DFT results

HfZrC2 (R-3m) was studied in DFT-r2SCAN, where its net magnetization equals 0.0 μB/atom.

the (012) ReSeS surface (P-1) was studied in r2SCAN+rVV10, where its surface energy γ equals 0.7 J m-2.

KZn2O2 (I4/mmm) was studied in DFT-r2SCAN, where its minimum plasma energy over polarizations equals 0.83 eV, its ω_p,mid/ω_p,max (principal values) equals 1, its solar absorptance of a flat surface equals 57 %, its daylight transmittance at a film thickness of 10 nm equals 88 %, its plasmonic FOM (−Re ε/Im ε) at 633 nm equals 0.22 and its optical reflectance for 633 nm light equals 44 %.

CaInSn2 (P4/mmm) was studied in DFT-r2SCAN, where its volume per atom equals 26 Å³/atom.

the (110) ErPt2 Laves phase surface was studied in DFT-r2SCAN, where its surface energy γ equals 1.5 J m-2.

chalcopyrite ZnSiSb2 (temperature: 300) was studied in DFT-r2SCAN, where its κ_L along the highest-κ direction at 300 K (r2SCAN, BTE) equals 20.92 W/(m K), its κ_L (avg., isotopically pure, 300 K, r2SCAN-BTE) equals 21.09 W/(m K), its 4-phonon to total scattering rate ratio for heat-carrying modes (phonon BTE, r2SCAN, 300 K) equals 13.6 %, its phonon mean-free-path at a normalised accumulated thermal conductivity of 0.5 at 300 K (Peierls–Boltzmann equation, r²SCAN) equals 412.7 nm, its lattice thermal conductivity along the a axis at 300 K from the Boltzmann transport equation with r2SCAN equals 20.92 W/(m K) and its r2SCAN lattice thermal conductivity κ_L in the b direction at 300 K from the phonon Boltzmann equation equals 20.92 W/(m K).

Within DFT-r2SCAN, DyGaAl (P63/mmc) is found to have a volume per atom of 20 Å³/atom.

Within r2SCANh, Mg12HfV4O18 (P2/m) is found to have a largest local moment of 2.05 μ_B and a saturation magnetization of 0.00 T.

La3Ti2Ge2Si2N11 (P42bc) was studied in r2SCAN, on the structure from r2SCAN, where its optical relative permittivity at the r²SCAN level equals 5.96.

Within DFT-r2SCAN, ordered Ga0.2Al0.8 (I4/mmm) is found to have a transport spin polarization (negative if minority spins dominate) of 0.00 %, a lowest intraband plasma frequency over all polarization directions of 11.40 eV, a free-carrier plasma frequency along the direction where it is highest of 11.54 eV, a ρ_0λ of 6.0 10⁻¹⁶ Ω m², a resistivity × electron MFP, best axis of 5.9 10⁻¹⁶ Ω m² and a resistivity–mean free path product along the least favorable axis of 6.1 10⁻¹⁶ Ω m².

AgSbTe2 (R3m) was studied in r2SCAN+rVV10, where its shear elastic modulus equals 8 GPa and its elastic modulus (E) equals 23 GPa.

Zr6BeAl3C8 (Pm) was studied in r2SCAN+rVV10, for the best-conducting or the mean polarisation (remark: above a zero of ε1 at 1.31 eV that is too damped to count), where its energy of the first plasmon for the polarisation of highest conductivity or averaged over polarisations equals 20.25 eV.

Within r2SCAN+U, ordered Cs0.5Rb0.5Ti2V3O12 (R-3) (temperature: 300) is found to have a phonon thermal conductivity κ_ph in the direction where it is highest, from the Boltzmann equation with r2SCAN+U at 300 K of 1.49 W/(m K), a r2SCAN+U BTE mean phonon thermal conductivity at 300 K neglecting phonon-isotope scattering of 1.44 W/(m K), a four-phonon scattering fraction for heat-carrying modes at 300 K from the Boltzmann transport equation with r2SCAN+U of 22.5 %, a phonon mean free path at 50% cumulative lattice thermal conductivity at 300 K (BTE, r2SCAN+U) of 1.4 nm, a κ_L along a at 300 K (BTE, r2SCAN+U) of 1.41 W/(m K) and a r2SCAN+U phonon thermal conductivity in the b direction at 300 K from the Boltzmann transport equation of 1.41 W/(m K).

Within DFT-PBEsol, the (112) HfCuSi surface (Pnma) is found to have a work function φ of 4.4 eV.

Within r2SCAN+rVV10, the (11-20) BiMg2AlTe2 surface (P3m1) is found to have a surface energy γ of 0.5 J m-2.

cubic antiperovskite Ca3BiN was studied in derived from AMSET without the carriers' screening of phonons (r2SCAN's bands fitted to HSE06's, with spin-orbit coupling), and from the phonons' Boltzmann equation (r2SCAN), where its maximum p-type thermoelectric figure of merit at 900 K (κ_L scaled from 300 K) equals 0.33.

As measured, MoSe2 (2H, P63/mmc) has a smallest direct gap of 1.69 eV (single crystal, 77 K, A exciton series limit, E perpendicular to c, exciton absorption series). 3R-MoSe2 (R3m) was studied in r2SCAN+rVV10, where its calculated direct band gap equals 1.55 eV.

LiNb(BO3)2 (R-3) was studied in r2SCANh, where its formation energy per atom equals -2.7 eV atom⁻¹.

the (0001) Ti5RhSb3 surface (P63/mcm) was studied in DFT-PBEsol, where its surface energy γ equals 1.4 J m-2.

When GdBO3 (C2/c) is measured, the saturation moment per atom is 1.32 μB (powder, 2 K, magnetisation saturated in 9 T). Within DFT-r2SCAN, GdBO3 (C2/c) (remark: the magnetic order is undecided) is found to have a largest local moment of 6.87 μ_B, a saturation magnetization of 0.00 T and an energy by which FM order is favored over the best competing order of -2 meV per magnetic atom.

Cs9Pt3In5 (P-6m2) (wavelength: 633, thickness: 10) was studied in r2SCAN, from the optical spectrum, where its conduction-electron plasma energy equals 2.49 eV.

the (101) MgNiSi surface (Pnma) (spin-paired calculation) was studied in DFT-r2SCAN, where its work function φ equals 3.6 eV.

Within DFT-r2SCAN, Li2MgAg (Fm-3m) is found to have a calculated VBM–CBM gap of 0.0 eV.

ordered Hf0.5Ti0.5O2 (P2/c) was studied in DFT-r2SCAN (remark: without LO-TO splitting), where its highest-frequency Γ mode without LO–TO splitting equals 804 1/cm.